Computed values

Calculations on SrLiP in P4/nmm with DFT (PBEsol) yield a calculated smallest direct gap of 0.696 eV. Calculations on HgZn5S4Te2 in R3 (+4.5% shear strain between [11-20] and [0001]) with HSE06 hybrid DFT yield a calculated smallest direct gap of 1.513 eV, an energy relative to the unstrained cell of 3.343 meV/atom and a shear stress of 0.998 GPa. Calculations on Ba2Sn3O8 in C2/m (+1.5% biaxial strain in the (001) plane) with r2SCAN meta-GGA yield a calculated smallest direct gap of 3.287 eV. Calculations on Zn$_{2}$MgO$_{3}$ in P3m1 (at 20 gigapascals) with DFT (PBEsol) yield a calculated smallest direct gap of 1.403 eV. Measurements on Zn2MgO3 (alloy, P63mc) find a band gap of 3.99 eV (film, optical transmission).